Calculated properties

GGA-PBE predicts that Li2SrHfGe2 [P-62m] (-1.2% uniaxial strain along [11-20]) has an a of 6.916 Å, a c of 8.909 Å, a mass per unit volume of 5.779 g/cm³, an average nearest-neighbor distance of 2.757 Å, a first-shell Li bond distance (max.) of 2.845 Å and an average transverse strain of 0.235 %.
DFT-LDA gives Al2NiTa [I-4m2, No. 119] (+2% uniaxial strain along [110]) a volume per atom of 14.1 A^3/atom.
revTPSS gives CoCu [P63/mmc, No. 194] (+1% biaxial strain in the (0001) plane) an average DOS within approximately ±0.2 eV of the Fermi level of 0.736 states/eV per atom, an average band velocity magnitude at EF of 4.005 10⁵ m/s, a spin polarization near the Fermi level of -56.56 % and a maximum atom-resolved spin moment of 1.620 Bohr magnetons.
In experiments on SiO2 (P6222) at ambient pressure, the volume is 13.23 Å³/atom (diffraction). optB88-vdW predicts that high quartz (silicon(IV) oxide) (at 6 GPa) has a volume per atom of 13.2 A^3/atom.